Calculated properties

## CaLa2Zn (P4/mmm)
r²SCAN results
remark: without LO-TO splitting
highest optical phonon frequency at Γ: 136 cm^-1

## CrPrO₃ (R3̄c, #167)
PET-OMat-S (machine-learned potential) results
volume per atom: 12 A^3/atom
observed: CrPrO3 (Pm-3m): volume = 11.77 Å³/atom (diffraction)

## spinel Ga₂ZnO₄ (Fd3̄m, #227), -1.5% uniaxial strain along [111]
OFR2 results
calculated Eg: 2.6 eV

## MoHfSi (Fmmm, #69)
PET-OMAD-S (machine-learned potential) results
Voigt–Reuss–Hill shear modulus: 95.37 GPa
E_VRH: 241.9 GPa
VRH Poisson's ratio: 0.268
longitudinal wave speed cL in a polycrystal: 5.342 km s⁻¹
S-wave velocity of the polycrystalline material: 3.007 km s⁻¹
elastic-constant Debye temperature TD: 396.3 K